Calculated properties

According to r2SCAN, Chevrel phase LuMo6S8 has a V/N of 18.0 Å³/atom. At the r2SCAN level, TaCo2Ni (R-3m) shows a V/N of 11.8 Å³/atom. According to r2SCAN, CaSc4O6 (C2/m) has a V/N of 12.1 Å³/atom. At the r2SCAN+rVV10 level, Mg2CdZnS4 (Pmn2_1) shows a V/N of 22.3 Å³/atom. At the r2SCAN level, Mg4Rh7As6 (Im-3m) shows a V/N of 15.5 Å³/atom. As measured, it has a volume of 15.43 Å³/atom (diffraction). According to HSE06, orthorhombic magnesium germanium nitride (Pna2_1) has a V/N of 11.7 Å³/atom. According to r2SCAN+U, Ni2HfO4 (Fd-3m) has a V/N of 11.2 Å³/atom. According to r2SCAN+rVV10, Tl2BaTe2 (P-3m1) has a V/N of 40.1 Å³/atom. At the r2SCAN+U level, Ni5(PO4)4 (P-1) shows a V/N of 11.4 Å³/atom. At the r2SCAN level, Bi2ZnO5 (Pbca) shows a V/N of 13.9 Å³/atom. According to r2SCAN, Ag6SiF12 (R-3) has a V/N of 14.4 Å³/atom. At the r2SCAN level, rhombohedral barium cerate (R-3c) shows a V/N of 17.2 Å³/atom. Experimentally, BaCeO3 (R-3c) has a volume of 17.32 Å³/atom (diffraction).